{"compound": "orthorhombic SiS2", "space_group": "Ibam, orthorhombic", "method": "HSE06", "formation energy [eV/atom]": -0.8, "lab value": "formation enthalpy -250.6 kJ/mol (298 K)"}
{"compound": "KB6", "space_group": "Pm-3m, cubic", "method": "revPBE+D3", "formation energy [eV/atom]": 0.0}
{"compound": "CdI2-type MgI2", "space_group": "P-3m1, trigonal", "method": "BEEF-vdW", "formation energy [eV/atom]": -1.1, "lab value": "formation enthalpy -364 kJ/mol, or -1.258 eV/atom (298 K)"}
{"compound": "ErSi", "space_group": "Cmcm, orthorhombic", "method": "revPBE+D3", "formation energy [eV/atom]": -0.9}
{"compound": "magnesite (MgCO3)", "method": "r2SCAN0", "formation energy [eV/atom]": -2.2, "lab value": "formation enthalpy -1095.8 kJ/mol (magnesite, 298.15 K)"}
{"compound": "RbCaF3", "space_group": "Pm-3m", "method": "r2SCAN+rVV10", "formation energy [eV/atom]": -3.8}
{"compound": "CdSc2S4 thiospinel", "method": "vdW-DF-cx", "formation energy [eV/atom]": -1.6}
{"compound": "ScF3", "space_group": "Pm-3m", "method": "r²SCAN", "formation energy [eV/atom]": -4.3, "lab value": "formation enthalpy -1629 kJ/mol (298.15 K, fluorine calorimetry)"}
{"compound": "WAl4", "space_group": "Cm", "method": "r²SCAN", "formation energy [eV/atom]": -0.2}
{"compound": "InBr", "space_group": "Cmcm", "method": "rVV10", "formation energy [eV/atom]": -0.7, "lab value": "formation enthalpy -175.3 kJ/mol (298.15 K)"}
{"compound": "BaSO4", "space_group": "Pnma, orthorhombic", "method": "revTPSS", "formation energy [eV/atom]": -2.2, "lab value": "formation enthalpy -1458 kJ/mol, or -2.519 eV/atom (orthorhombic)"}
{"compound": "α-NaVO3", "method": "revPBE+D3", "formation energy [eV/atom]": -2.2, "lab value": "formation enthalpy -1145 kJ/mol (monoclinic, 298 K)"}